First-principles data

Task: estimate the HSE06 result for Ru6WNbSi4 (#139).
Answer: mean atomic volume 13.1 Å^3/atom

Q: What does PET-OMAD-S (machine-learned potential) give for PtSnTe4 (#74)?
A: The mean atomic volume is 29.2 Å^3/atom.

Task: estimate the HSE06 result for epsilon-Ti2N (#136).
Answer: mean atomic volume 12.1 Å^3/atom
Experiment gives Ti2N (P42/mnm) a volume of 12.37 Å³/atom (diffraction).

Q: What does LAK give for In2NP (P3m1)?
A: The mean atomic volume is 21.2 Å^3/atom.

Task: estimate the PET-OMAD-S (machine-learned potential) result for SnCa (#63).
Answer: mean atomic volume 29.3 Å^3/atom

Q: What does PET-MAD-S 1.6 (machine-learned potential) give for MgCd2S2Se (I-4m2)?
A: The mean atomic volume is 25.5 Å^3/atom.

Task: estimate the r2SCAN+SOC result for Ti2RuSi2 (Immm) (+0.8% biaxial strain in the (001) plane).
Answer: mean atomic volume 14.8 Å^3/atom

Q: What does GGA-PBEsol give for Hf3TiRh4As4 (P-43m)?
A: The mean atomic volume is 17.7 Å^3/atom.

Q: What does HSE06 give for Y2ZrN3 (P-3m1) (at 12 GPa)?
A: The mean atomic volume is 12.8 Å^3/atom.

Task: estimate the HSE06+D3 result for GaSBr (#31).
Answer: mean atomic volume 26.7 Å^3/atom

Task: estimate the PET-OMat-S (machine-learned potential) result for AlCuRuMo5 (#25).
Answer: mean atomic volume 14.8 Å^3/atom

Task: estimate the vdW-DF-cx result for MoSeTe (R3m) (-3% biaxial strain in the (0001) plane).
Answer: mean atomic volume 21.3 Å^3/atom

Q: What does SevenNet-0 (machine-learned potential) give for KNaNb2O6 (Pm) (-0.75% biaxial strain in the (001) plane)?
A: The mean atomic volume is 13.4 Å^3/atom.

Task: estimate the SevenNet-l3i5 (machine-learned potential) result for Ag3Ti (#194).
Answer: mean atomic volume 17.7 Å^3/atom

Task: estimate the MACE-MPA-0 (machine-learned potential) result for InRh2Ru (#225).
Answer: mean atomic volume 15.9 Å^3/atom

Task: estimate the BEEF-vdW result for Zn8AgAu (P2/m).
Answer: mean atomic volume 16.5 Å^3/atom